First-principles data

DFT-HSE06 gives tetragonal ordered Cd₀.₅Zn₀.₅SiAs₂ [I4̄, No. 82] (ε_biax = -1% in the (100) plane) a theoretical Eg of 1.7 eV. rev-vdW-DF2 gives orthorhombic Li₃Ti₃Ir₃SnSi₂ [Imm2, No. 44] a theoretical Eg of 1.0 eV. DFT-HSE06 predicts that monoclinic Ba₂YAg₅S₆ [C2/m, No. 12] has a theoretical Eg of 2.1 eV. DFT-HSE06 gives orthorhombic Rb₂TlI₃ [Immm, No. 71] (under biaxial strain of +1.5% in the (001) plane, other dimensions fixed) a theoretical Eg of 4.2 eV. DD-PBE0 predicts that wurtzite-stannite Cu₂CdSiSe₄ ([100] axis strained uniaxially by +1%) has a theoretical Eg of 1.3 eV. SG4 predicts that cubic Sn₇Pb [P4̄3m, No. 215] has a theoretical Eg of 0.0 eV. GW (G0W0 from HSE06) predicts that orthorhombic KTlSSe [I2₁2₁2₁, No. 24] has a theoretical Eg of 2.1 eV. In experiments on FeGe2 (I4/mcm) at ambient pressure, the band gap is 0 eV (metallic, no gap). DFT-r2SCAN predicts that CuAl2-type FeGe₂ (external pressure of 9 GPa) has a theoretical Eg of 0.0 eV. DSH predicts that Cd2SnZn2Te5 [Imm2] has a theoretical Eg of 1.6 eV. DFT-r2SCAN predicts that tetragonal SrPtGa₃ [I4mm, No. 107] (external pressure of 5 GPa) has a theoretical Eg of 0.0 eV. DFT-HSE06 gives cubic MoMn₂Al [Fm3̄m, No. 225] (remark: doubtful) a theoretical Eg of 0.0 eV. DD-RSH-CAM gives BeCd4Se3Te2 [Imm2] (at 3 GPa) a theoretical Eg of 1.8 eV.